Calculated properties

We ran WC on the (100) surface of TaNiAl2 (I-4m2) (5.6 Å film) and found that its E_vac − EF is 4.38 eV. When a (111) film of Ni3Fe (about 10 Å thick, with Co for the outermost Ni) is calculated with GGA-PBE, the net spin moment is 1.52 μ_B/atom. As measured, HgKAs (P63/mmc) has a volume of 29.24 Å³/atom (diffraction). When HgKAs (P6_3/mmc) is calculated with r²SCAN, the average volume per atom is 29.9 Å3/atom. We ran r²SCAN on a neutral Pd-on-Si antisite (next to 2 Ni, 2 Pd and 5 Ru) in Ru4PdNi3Si4 (Pm) (24-atom cell) and found that its average outward displacement of the defect's nearest neighbors is 0.069 angstrom and its maximum host-atom displacement Δr_max is 0.278 angstrom. We ran LDA on the (010) surface of ZnMgO2 (C2/m) (t_film = 7.6 Å) and found that its valence band maximum below the vacuum level is 5.11 eV. We ran GGA-PBEsol on Ga replacing Sn (Ga_Sn) (site 3 of 3) in Ge5Sn3 (Pm) (doped with 16.7% gallium) and found that its density of states within about 0.4 eV of the Fermi energy is 0.158 states/eV per atom. When the (11-20) surface of Al2AsBi (R3m) (4.2 Å film) is calculated with LDA, the conduction band minimum below the vacuum level is 3.81 eV. When the (11-20) surface of Al2Ga3As5 (R3m) (t_film = 4.1 Å) is calculated with PBE+D3(BJ), the valence band maximum below the vacuum level is 5.26 eV. We ran GGA-PBEsol on Sb replacing Bi (Sb_Bi) in Bi2Fe2Rb (I4/mmm) (doped with 25% antimony) and found that its lattice parameter a is 3.559 angstrom, its lattice parameter c is 19.01 angstrom, its mean distance between the dopant and its 4 nearest neighbours is 2.610 angstrom and its atomic volume change ΔΩ/Ω0 is -1.170 %. When GaAlInN3 (Cm) is calculated with PET-OMat-S+D3(BJ) (machine-learned potential), the formation enthalpy is -0.68 eV per atom. We ran r²SCAN on the (111) surface of L12 MnPt3 (t_film = 6.8 Å) and found that its surface energy σ is 1.80 J m⁻². We ran GGA-PBEsol on Ge replacing Sb (Ge_Sb) (next to 1 Cu and 3 Mg) in CuMgSrSb2 (P3m1) (1/12 substitution) and found that its density of states within about 0.4 eV of the Fermi energy is 0.478 states/eV per atom. When Ta2NbC3 (R32) is calculated with PET-MAD-S 1.6 (machine-learned potential), the formation enthalpy is -0.32 eV per atom. We ran MACE-MPA-0 (machine-learned potential) on the (100) surface of RuMnP2 (Pmn2_1) (t_film = 7.4 Å) and found that its surface energy σ is 1.51 J m⁻². When the (11-20) surface of Be4CdS3Se2 (R3m) (t_film = 7.2 Å) is calculated with HSE06, the calculated smallest valence-to-conduction band gap at the same k-point is 3.736 eV. When PtCo3GeSi3 (R3) is calculated with r²SCAN, the density of states within about 0.4 eV of the Fermi energy is 0.373 states/eV per atom. When yttrium tantalate (YTaO4) (P2_1/c) is calculated with MACE-MPA-0 (machine-learned potential), the bulk modulus B is 179 GPa. We ran GGA-PBEsol on Ga2InSb3 (Cm) (remark: doubtful: it includes the strain energy of another functional's geometry) and found that its formation enthalpy is -0.10 eV per atom. When La replacing Ba (La_Ba) in orthorhombic barium hydride (1/8 substitution) is calculated with r²SCAN, the substitutional energy is 0.65 eV. We ran HSE06@PBE on a 2D sheet of Ga2SeS (P-3m1) (4-layer slab) and found that its conduction band minimum below the vacuum level is 3.81 eV. When ZnSnO3 (phase not stated) is measured, the band gap is 3.5 eV (1e+20 carriers per cm³). We ran PBE+D3(BJ) on the (100) surface of zinc metastannate (ZnSnO3) (C2/m) (t_film = 19.0 Å) and found that its calculated bandgap is 0.54 eV. We ran HSEsol on a neutral Mg-on-Hg antisite defect (Mg_Hg) in HgMgS2 (R3m) (28-atom simulation cell) and found that its calculated width of the largest electronic gap close to EF is 1.915 eV and its calculated HOMO-LUMO gap is 1.915 eV. When Cu3VSe2S2 (Cmm2) is calculated with PET-MAD-S 1.6 (machine-learned potential), the average volume per atom is 20.8 Å3/atom. We ran rVV10 on a 2D sheet of SnPb5O6 (Pm) (2-layer slab) and found that its cleavage energy Ecl is 0.50 J m⁻².